At the r2SCAN+rVV10 level, (NO)(PF<sub>6</sub>) [P2<sub>1</sub>3, No. 198] shows a theoretical density of 2.67 g/cc, a decomposition energy ΔE<sub>d</sub> (compound minus competing phases) of 10 meV atom⁻¹ and an E<sub>coh</sub> per atom of 3.96 eV per atom. At the r2SCAN+D4 level, 2H-MoSe<sub>2</sub> shows an atomic volume of 21 Å^3/atom. According to r2SCAN's bands fitted to HSE06's (with spin-orbit coupling), ordered Sn<sub>0.5</sub>Ge<sub>0.5</sub>Te [R3m, No. 160] (temperature: 300, bands: hse06, carriers: holes, doping: 19) has a band gap used in the calculation (HSE06 with spin-orbit coupling) of 0.40 eV. At the r2SCAN+U level, epsilon-MoO<sub>3</sub> shows a shear elastic modulus of 39 GPa and a Young's modulus E of 90 GPa. According to r2SCAN+rVV10, B2 CsF has an atomic volume of 23 Å^3/atom. When CsF (Fm-3m) is measured, the volume is 27.11 Å³/atom (diffraction). According to r2SCAN, the (11-20) facet of IrO<sub>3</sub> [R-3c, No. 167] has a surface formation energy of 0.9 J m-2. At the r2SCAN level, Cd<sub>2</sub>PI [P2<sub>1</sub>2<sub>1</sub>2<sub>1</sub>, No. 19] shows an atomic volume of 33 Å^3/atom. According to r2SCAN, 1T-ZrTe2 [P-3m1] has an E<sub>f</sub> of -1.1 eV per atom. In experiments on it, the formation enthalpy is -294.1 kJ/mol (powder, 298.15 K, fluorine combustion calorimetry).